AM05 gives ordered Sn0.5Ge0.25Si0.25O2 (I-4) (remark: doubtful: it includes the strain energy of another functional's geometry) a formation energy from the elements of -1.86 eV/atom. PBE predicts that Al4P2BiSb (Pmm2) (remark: without LO-TO splitting) has a highest optical phonon frequency at Γ of 367 1/cm. PET-OMat-S (machine-learned potential) predicts that Br6Cs2LiSb (P4/mmm) has a formation energy from the elements of -1.40 eV/atom. PBE predicts that delta3-molybdenum mononitride (-0.5% uniaxial strain along [0001]) has a mean transverse normal strain of 0.161 %. PET-OMAD-S+D3(BJ) (machine-learned potential) gives AuAlCl4 (C2/m) (remark: without LO-TO splitting) a highest optical phonon frequency at Γ of 399 1/cm. PBEsol gives As2Ga3P (P3m1) an average volume per atom of 21.8 Å3/atom. PET-OMat-S+D3(BJ) (machine-learned potential) gives ZnTiO3 (zinc metatitanate) (Pna2_1) (+1.5% biaxial strain in the (001) plane) (remark: without LO-TO splitting) a highest optical phonon frequency at Γ of 749 1/cm. MACE-MPA-0 (machine-learned potential) gives ordered Sn0.125Si0.375Ge0.5 (P3m1) (+3.6% biaxial strain in the (0001) plane) an average volume per atom of 24.8 Å3/atom. HSE06@PBE predicts that a nanosheet of ordered W0.5Mo0.5Se1.5Te0.5 has a calculated E_g of 1.81 eV. r2SCAN predicts that Al2N4ScY (R-3m) has an average volume per atom of 10.6 Å3/atom. LDA gives zinc-blende cadmium telluride a hole effective mass m_h* harmonically averaged over directions of 0.126 m_e, a shear modulus (VRH average) of 15.32 GPa, an E_Hill of 41.39 GPa, a stiffness matrix element C11 of 58.46 GPa and a stiffness matrix element C12 of 40.05 GPa. In experiments on it, the hole mass is 0.66 m_e (zincblende), the shear modulus is 14.2 GPa, the Young's modulus is 36.5 GPa (polycrystal, 298 K, hot-pressed Irtran), the C11 is 53.3 GPa (zinc blende) and the C12 is 36.5 GPa (zinc blende). B3LYP predicts that CaMnC2O6 (R-3) has a maximum site-projected spin moment of 4.573 μ_B. r2SCAN predicts that CHf2N3V2 (C2/m) (+1% biaxial strain in the (100) plane) has a unit-cell parameter a of 10.24 Å, a lattice constant b of 3.125 Å, a lattice parameter c of 5.360 Å, a theoretical density of 10.07 g cm⁻³, a mean distance to the closest neighbouring atom of 2.085 Å and a shortest center-to-vertex distance in the V coordination polyhedron of 2.017 Å. PBE predicts that C2MgSc2 (P-6m2) (-0.5% biaxial strain in the (0001) plane) has an average volume per atom of 15.6 Å3/atom. PBEsol gives CNTi4 (I-4m2) a unit-cell parameter a of 4.163 Å, a lattice parameter c of 8.810 Å, a theoretical density of 4.731 g cm⁻³, a mean distance to the closest neighbouring atom of 2.059 Å, a shortest center-to-vertex distance in the Ti coordination polyhedron of 2.049 Å and a maximum distance from Ti to its first-shell neighbors of 2.087 Å. LDA predicts that Cu2Sc (I4/mmm) (remark: doubtful: it includes the strain energy of another functional's geometry) has a formation energy from the elements of -0.27 eV/atom. PBE predicts that C3Si2Ta (P3m1) has a formation energy from the elements of -0.08 eV/atom. HSE06 predicts that FeInO3 (R32) (at 4 GPa) has a net magnetic moment μ of 0.00 μB/atom. rigid-ion Morse (force field) predicts that TiSiO4 (titanium orthosilicate) (R-3m) (at 4 GPa) has an average volume per atom of 19.3 Å3/atom. PBEsol predicts that Sb2SiSr (P3m1) has a near-Fermi-level density of states (DOS, window half-width ≈ 0.2 eV) of 0.888 states/eV per atom and an avg. Fermi velocity v_F of 2.646 10⁵ m/s. LDA gives GaPbPt6 (P4/mmm) (remark: doubtful: it includes the strain energy of another functional's geometry) a formation energy from the elements of -0.24 eV/atom. PET-OMat-S (machine-learned potential) gives ordered In0.4Al0.6As (R3m) an average volume per atom of 25.8 Å3/atom. PBEsol+U predicts that TaSbO5 (P2/m) has an average volume per atom of 12.5 Å3/atom. PBEsol gives ordered Sn0.1Ge0.9 (Imm2) (+1.5% uniaxial strain along [100]) an average volume per atom of 24.2 Å3/atom. PBEsol gives ordered In0.5Al0.5N (Pna2_1) an average volume per atom of 12.7 Å3/atom. PET-OMat-S (machine-learned potential) predicts that layered perovskite Sr2RuO4 (I4/mmm) has an average volume per atom of 14.0 Å3/atom. Experiment gives it a volume of 13.63 Å³/atom (295 K, diffraction). PBE+U gives Fe7Gd6Pt16 (Fm-3m) an average volume per atom of 17.5 Å3/atom. RPBE gives LiOsO3 (R-3c) (-3% biaxial strain in the (0001) plane) a near-Fermi-level density of states (DOS, window half-width ≈ 0.2 eV) of 0.574 states/eV per atom. r2SCAN gives PdPb2 (I4/mcm) a near-Fermi-level density of states (DOS, window half-width ≈ 0.2 eV) of 0.482 states/eV per atom. PBE+U predicts that Sr3FeNiO6 (R-3c) has a unit-cell parameter a of 9.698 Å and a lattice parameter c of 10.82 Å. rVV10 predicts that WMoS4 (P-6m2) has a shear modulus (VRH average) of 37.36 GPa, an E_Hill of 92.47 GPa, a stiffness matrix element C11 of 216.4 GPa, a stiffness matrix element C12 of 54.11 GPa and a stiffness matrix element C13 of 12.93 GPa. PBEsol gives Nb4VC5 (R-3m) (-1% biaxial strain in the (11-20) plane) a near-Fermi-level density of states (DOS, window half-width ≈ 0.2 eV) of 0.414 states/eV per atom, a strain energy E_s of 4.327 meV/atom and an average of the two in-plane principal stresses (tension taken as positive) of -6.632 GPa.